{"formula": "Y₂TiInN", "sg": "P4/mmm, No. 123", "xc": "rev-vdW-DF2", "net moment [μB per atom]": 0.2}
{"formula": "Hf₂ZrS₂Se₄", "sg": "C2/m, No. 12", "case": "-1% isotropic strain within the (001) plane", "xc": "rVV10", "lowest optical phonon at the zone centre (negative if imaginary) [cm⁻¹]": 52.70}
{"formula": "TiCu₂", "sg": "Cmcm, No. 63", "xc": "TM", "energy of formation [eV per atom]": -0.1}
{"formula": "Ga₃BP₃As", "sg": "Amm2, No. 38", "xc": "PBEsol", "bulk modulus [GPa]": 93}
{"formula": "Ca₂La₂Ru", "sg": "P4/mmm, No. 123", "xc": "PBEsol", "density of states within about 0.4 eV of the Fermi level [states/eV per atom]": 0.956}
{"formula": "Au₄Ag₂ZnCd", "sg": "I4/mmm, No. 139", "case": "uniaxial [110] strain of +2%", "xc": "HSE03", "computed band gap [eV]": 0.0}
{"formula": "CuAl3", "sg": "P4/nmm", "case": "on the lattice of AgAl3", "xc": "HSE06", "computed band gap [eV]": 0.0}
{"formula": "SiCN2", "sg": "Pmn21", "case": "+2% biaxial strain in the (001) plane", "xc": "optB88-vdW", "volume [Å³ per atom]": 9}
{"formula": "Ru₃Cu₂Ag", "sg": "P3m1, No. 156", "xc": "LDA (VWN)", "density of states within about 0.2 eV of the Fermi level [states/eV per atom]": 1.071, "largest spin moment on one atom [μB]": 0.000}
{"formula": "VMnFeSn", "sg": "F-43m", "case": "on the lattice of TaMnFeSn", "xc": "SCAN", "remark": "doubtful", "net moment [μB per atom]": 1.0}
{"formula": "LiTaN₂", "sg": "R3̄m, No. 166", "xc": "rSCAN", "mean electron mass [electron masses]": 0.53}
{"formula": "BaLaCa₂Pt", "sg": "P4/mmm, No. 123", "xc": "r²SCAN", "volume [Å³ per atom]": 39}
{"formula": "Zr3FeRh2", "sg": "P4/mmm", "xc": "PBEsol", "bulk modulus [GPa]": 169}
{"formula": "Cs₂SCl₆", "sg": "Fm3̄m, No. 225", "xc": "LDA", "volume [Å³ per atom]": 26}
{"formula": "Al₃As₂Sb", "sg": "Pmn2₁, No. 31", "xc": "PET-MAD-S 1.6 (machine-learned potential)", "energy of formation [eV per atom]": -0.5}
{"formula": "NbAsS", "sg": "Immm, No. 71", "case": "keeping the NbPS lattice", "xc": "PET-MAD-S 1.6 (machine-learned potential)", "lowest optical phonon at the zone centre (negative if imaginary) [cm⁻¹]": 117.1}
{"formula": "Cu₂SnCl₆", "sg": "R3, No. 146", "case": "-1.5% isotropic strain within the (0001) plane", "xc": "HSE06+D3(BJ)", "lowest optical phonon at the zone centre (negative if imaginary) [cm⁻¹]": 60.97}
{"formula": "ordered Sn₀.₂₅Ge₀.₆₂₅Si₀.₁₂₅", "sg": "P3m1, No. 156", "xc": "PBEsol", "volume [Å³ per atom]": 25}
{"formula": "Ruddlesden–Popper Sr3Ti2O7", "sg": "I4/mmm", "case": "+1.6% biaxial strain in the (001) plane, other dimensions held", "xc": "PBEsol", "computed band gap [eV]": 1.8, "experiment": "unstrained Sr3Ti2O7 (layered perovskite, I4/mmm): band gap = 3.2 eV"}
{"formula": "LiBiOSe", "sg": "P4/nmm, No. 129", "xc": "PBEsol", "computed smallest direct gap [eV]": 1.335}
{"formula": "KZn2BO3Cl2", "sg": "R32", "case": "+1.5% biaxial strain in the (0001) plane", "xc": "PBEsol", "volume [Å³ per atom]": 21}
{"formula": "ScNi2Si", "sg": "P63/mmc", "xc": "PET-OMat-S (machine-learned potential)", "bulk modulus [GPa]": 138}
{"formula": "L12-ordered Au₃Cu", "case": "+2% isotropic strain within the (110) plane", "xc": "EAM (force field)", "volume [Å³ per atom]": 16, "experiment": "unstrained Au3Cu (Pm-3m): volume = 15.58 Å³/atom (diffraction)"}
{"formula": "Ga2Al2AsSb3", "sg": "Cm", "xc": "PET-OMat-S (machine-learned potential)", "bulk modulus [GPa]": 50}